C1 Mo2 N3 Ta2 in C2/m, No. 12 was studied in r2SCAN (remark: doubtful: it includes the strain energy of another functional's geometry), where its enthalpy of formation equals -0.7 eV per atom.
Within PBE, As1 N4 Sc2 Ta1 in P-6m2, No. 187 is found to have an enthalpy of formation of -1.0 eV per atom.
Hg1 Te6 Zn5 in Cm, No. 8 was studied in PET-MAD-S 1.6 (machine-learned potential), where its enthalpy of formation equals -0.5 eV per atom.
Ag1 Cu1 Ni4 Sn2 in R-3m, No. 166 was studied in LDA (remark: doubtful: it includes the strain energy of another functional's geometry), where its enthalpy of formation equals 0.0 eV per atom.
Within PBE+U, Al2 Gd1 Hf2 in P4_2/mnm, No. 136 is found to have an enthalpy of formation of -0.2 eV per atom.
Within PBEsol, NaLiTa2O6 in Pmm2 is found to have an enthalpy of formation of -2.7 eV per atom.
Re1 S1 Te1 in Pm, No. 6 was studied in r2SCAN (remark: doubtful: it includes the strain energy of another functional's geometry), where its enthalpy of formation equals -0.2 eV per atom.
Au1 Li1 Te4 in P2/c, No. 13 was studied in PET-MAD-S 1.6 (machine-learned potential), where its enthalpy of formation equals -0.3 eV per atom.
Within SevenNet-0 (machine-learned potential), Al4 Mn2 Ni1 Zn1 in Pmmm, No. 47 is found to have an enthalpy of formation of -0.3 eV per atom.
Fe2 Ni1 Pt1 in P2/m, No. 10 was studied in RPBE (remark: doubtful: it includes the strain energy of another functional's geometry), where its enthalpy of formation equals -0.1 eV per atom.
lithium nitrate (LiNO3) in R3m, No. 160 was studied in r2SCAN, where its enthalpy of formation equals -0.9 eV per atom. Measurements on LiNO3 (R-3c) find a formation enthalpy of -1.001 eV/atom (298.15 K, National Bureau of Standards evaluation of thermochemical measurements).
Within SevenNet-l3i5 (machine-learned potential), aluminum niobate (AlNbO4) in P-4m2, No. 115 is found to have an enthalpy of formation of -2.5 eV per atom.